{"compound": "chalcopyrite CdSnP2", "space_group": "I-42d", "experimental value": "a = 5.9, c = 11.513 Å (X-ray diffraction)", "method": "GGA-PBEsol", "lattice constant a [Å]": 5.884, "unit-cell parameter c [Å]": 11.563}
{"compound": "mercuric fluoride", "space_group": "Fm-3m, no. 225", "method": "HSE", "calculated energy band gap [eV]": 2.90}
{"compound": "MoPt2-type VPt2", "space_group": "Immm, no. 71", "method": "r2SCAN+rVV10", "remark": "in its own antiferromagnetic order", "net magnetization [μB per atom]": 0.00}
{"compound": "B1 calcium oxide", "experimental value": "longitudinal speed of sound 8.12 km/s (rock salt, polycrystal), transverse speed of sound 4.88 km/s (rock salt, polycrystal), Debye temperature 654 K (lime, polycrystal, 298 K, from elastic constants, 98% dense)", "method": "SCAN", "speed of sound for longitudinal waves [km s⁻¹]": 8.22, "shear sound velocity [km s⁻¹]": 4.94, "Debye temperature θD [K]": 680}